With PBE, we obtain for Al6P2NAs3 [P31m] a bulk modulus B0 of 84 GPa.
With PBEsol, we obtain for the (1 0 0) surface of monoclinic Sc4YN5 [C2/m] (9.3 Å film) an E_vac − E_VBM of 3.81 eV.
Calculations on monoclinic In2Al4PAs5 [Pm] with r2SCAN yield an average distance from In to its 4 nearest neighbors of 2.593 Å and an average distance from Al to its 4 nearest neighbors of 2.461 Å.
Calculations on a two-dimensional crystal of tetragonal SnCuO2 [P4mm] (2 layers) with LDA+U (remark: doubtful) yield a density of states within about 0.2 eV of the Fermi energy of 0.391 states/eV per atom.
Calculations on a two-dimensional crystal of NaOH with PBE yield an E_vac − E_VBM of 5.02 eV.
Experimentally, HfN (Fm-3m) has a work function of 3.7 eV. With PBE, we obtain for the (10-10) surface of HfN [P63/mmc] (5.5 Å film) an E_vac − EF of 3.83 eV.
With r2SCAN, we obtain for H(i)⁰ in cubic Ge3N4 [I-43d] (28-atom cell) a calculated largest energy gap near the Fermi level of 1.904 eV and a calculated energy of the lowest unoccupied state relative to the highest occupied state of 0.000 eV.
Calculations on the (010) surface of Cd4SSeTe2 [Cm] (4.4 Å film) with PBE yield a CBM depth below vacuum of 3.48 eV.
In experiments on ZnTe (P63mc), the band gap is 2.3 eV (nanostructure, micro-photoluminescence of single nanowires at room temperature). With HSE06@PBE, we obtain for wurtzite ZnTe a calculated largest energy gap near the Fermi level of 2.329 eV and a calculated energy of the lowest unoccupied state relative to the highest occupied state of 2.329 eV.
With PBEsol, we obtain for Sc substituting for Ti in Ti2WAl9 [P4/mmm] (1 in 4) a unit-cell parameter a of 3.994 Å, a lattice constant c of 11.70 Å, an average bond length at the dopant site (12 nearest neighbors) of 2.839 Å and a relative change in volume per atom of 1.529 %.
With PBEsol, we obtain for monoclinic MgGeO3 [C2/m] (remark: doubtful) a hole eff. mass (directional harmonic avg.) of 7.779 m_0.
Measurements on ScN (Fm-3m) find a volume of 11.39 Å³/atom (diffraction). Calculations on rock-salt ScN with PBE yield a cell volume per atom of 11.5 Å^3/atom.
Calculations on the (0 0 1) surface of monoclinic TiGeSi [C2/c] (10.9 Å film) with LDA yield a density of states within about 0.2 eV of the Fermi energy of 0.619 states/eV per atom.
With LDA, we obtain for cubic Al2PtRu [Fm-3m] a density of states within about 0.4 eV of the Fermi energy of 0.330 states/eV per atom.
With PBEsol, we obtain for the (1 0 0) surface of tetragonal Al4Ba [I4/mmm] (6.8 Å film) an avg. NN distance rNN of 2.851 Å, a geometric slab thickness excluding atomic radii of 4.808 Å and a smallest interatomic separation of 2.665 Å.
With PET-OMAD-S (machine-learned potential), we obtain for trigonal Sn8Ge4PbSi3 [P3m1] an enthalpy of formation of 0.15 eV atom⁻¹.